Ru$_{2}$GeSi (space group P2$_{1}$), +1.5% biaxial strain in the (001) plane, other dimensions held by PET-OMat-S (machine-learned potential) (remark: without LO-TO splitting) -> top zone-centre optical mode 397 1/cm
MoWS$_{2}$Se$_{2}$, nanosheet, +3.2% uniaxial strain along a shortest lattice vector, other dimensions held by PET-MAD-S 1.6+D3(BJ) (machine-learned potential) (remark: without LO-TO splitting) -> top zone-centre optical mode 393 1/cm
SnSiO$_{4}$ (space group Cmmm), +5.4% shear strain between [100] and [001] by rigid-ion Morse (force field) (remark: without LO-TO splitting) -> top zone-centre optical mode 949 1/cm
YScGaN3 (space group P3m1) by SevenNet-l3i5 (machine-learned potential) (remark: without LO-TO splitting) -> top zone-centre optical mode 612 1/cm
Cs2BrI (space group P4/mmm) by RPBE (remark: without LO-TO splitting) -> top zone-centre optical mode 67 1/cm
InAuNi (space group P3m1) by SevenNet-0 (machine-learned potential) (remark: without LO-TO splitting) -> top zone-centre optical mode 150 1/cm
SnGe$_{4}$Si (space group P3m1), -2.25% biaxial strain in the (11-20) plane by GGA-PBE (remark: without LO-TO splitting) -> top zone-centre optical mode 377 1/cm
AgIn$_{3}$Au$_{2}$ (space group R3m) by PET-OMAD-S (machine-learned potential) (remark: without LO-TO splitting) -> top zone-centre optical mode 149 1/cm
ZnGeN2 (space group R3m) by PET-MAD-S 1.6+D3(BJ) (machine-learned potential) (remark: without LO-TO splitting) -> top zone-centre optical mode 809 1/cm [experiment: ZnGeN2 (Pna21): highest zone-centre phonon = 785.9 cm⁻¹ (single crystal, polarized micro-Raman)]
BiSnCuAu (space group P3m1), +2% biaxial strain in the (11-20) plane, other dimensions held by GGA-PBE (remark: without LO-TO splitting) -> top zone-centre optical mode 156 1/cm
Hf2GeSn (space group R3m) by GGA-PBE (remark: without LO-TO splitting) -> top zone-centre optical mode 202 1/cm
Hg$_{2}$Cd$_{4}$S$_{3}$Se$_{3}$ (space group P3m1) by MACE-MPA-0 (machine-learned potential) (remark: without LO-TO splitting) -> top zone-centre optical mode 261 1/cm